DFT results

* AgCuSe (Cmcm): DFT-r2SCAN volume 20 Å^3/atom [experiment: AgCuSe (Pmmn): volume = 17.57 Å³/atom (diffraction)]
* Nb5MoC3N3 (P3m1), -0.75% biaxial strain in the (0001) plane: SevenNet-l3i5 (machine-learned potential) volume 11 Å^3/atom
* TaSe2, isolated sheet, -1.2% in-plane biaxial strain: PET-OMAD-S (machine-learned potential) strain energy per atom 3.461 meV atom⁻¹, average in-plane stress (tensile positive) -1.407 N/m
* BeLa2Sb2S (P-6m2): PET-OMat-S (machine-learned potential) (remark: without LO-TO splitting) highest optical phonon frequency at Γ 740 cm⁻¹